Computed values

anatase TiO2 (I41/amd) | r²SCAN | electron band mass 0.63 m_0 [expt.: electron mass 1 m_e (anatase, smallest effective mass, slightly oxygen-deficient)]
C18H16S2 (P21/c), P = 1.5 GPa | r2SCAN+D3(BJ) | theoretical band-gap energy 2.7 eV
CoRuAs2 (P21/m) | r²SCAN | average DOS within approximately ±0.2 eV of the Fermi level 0.328 states/eV per atom
Mn7Os (I4/mmm) | SevenNet-0 (machine-learned potential) (remark: without LO-TO splitting) | highest optical phonon frequency at Γ 263 cm-1
Au7Ni2 (P-31m), -0.5% uniaxial strain along [1-100] | r²SCAN | average DOS within approximately ±0.2 eV of the Fermi level 0.588 states/eV per atom | energy relative to the unstrained structure 0.109 meV/atom | σ_uniaxial (tensile > 0) -0.398 GPa
SnGe13Si2 (P3m1) | r²SCAN | V/N 23 Å^3/atom
VCuTe2 (P21/m), spin-parallel state | r²SCAN | V/N 23 Å^3/atom
Pu (Fddd), +2.4% (010) biaxial strain | HISS (remark: doubtful: it relaxed to a cell whose proportions differ from the given one's by over 8%) | V/N 18 Å^3/atom [expt.: unstrained Pu (P21/m): volume 20.04 Å³/atom (diffraction)]
Pb3HgSe4 (P1) | MS-PBEl (remark: doubtful) | directionally averaged hole effective mass (harmonic mean) 0.168 m_0
Hf4Zr2CoBi2 (Amm2) | GGA-PBEsol | bulk elastic modulus 122 GPa
Y8C2BiPb3 (Amm2), -0.8% biaxial strain in the (001) plane | r²SCAN | largest Bi–ligand distance in the first coordination shell 3.392 Å | perpendicular strain ε_⊥ along the (001) normal 0.321 %
ordered Sc2Te0.5Se2.5 (C2), +2.4% axial strain in the [100] direction | r²SCAN | V/N 26 Å^3/atom
CaCrCoC2 (I-4m2) | LDA | average DOS within approximately ±0.2 eV of the Fermi level 0.857 states/eV per atom | maximum local spin moment 0.002 Bohr magnetons
Lu2NiZnO6 (C2/m) | GGA-PBEsol | electron band mass 1.59 m_0
BaPbHgO2I2 (Cm) | GGA-PBEsol | bulk elastic modulus 32 GPa
RbMgCrCl6 (P312), on the lattice of RbMgCrBr6 | GGA-PBEsol | maximum local spin moment 2.858 Bohr magnetons
Li2ScMnSe4 (P2/m) | r²SCAN | ΔH_f -1.4 eV atom⁻¹
TiRuNi3Co3 (Amm2) | OFR2 | average DOS within approximately ±0.2 eV of the Fermi level 1.193 states/eV per atom | spin polarization near E_F -57.58 % | maximum local spin moment 1.646 Bohr magnetons
monoclinic benzene (C6H6) | HSE06+D3(BJ) | theoretical band-gap energy 5.4 eV
ordered Mg0.5Cd0.5Se (Cm) | PET-OMat-S (machine-learned potential) | V/N 28 Å^3/atom
Sr2SnS3 (C2/c) | HSE06 | V/N 27 Å^3/atom
GaBN2 (P3m1), -2% (0001) biaxial strain | LDA | theoretical band-gap energy 3.2 eV
V5Pd (P4/mmm), -0.8% (001) biaxial strain | r²SCAN | perpendicular strain ε_⊥ along the (001) normal 0.876 %
HfMn3Ga8 (P3m1), at 3 GPa | r²SCAN | V/N 16 Å^3/atom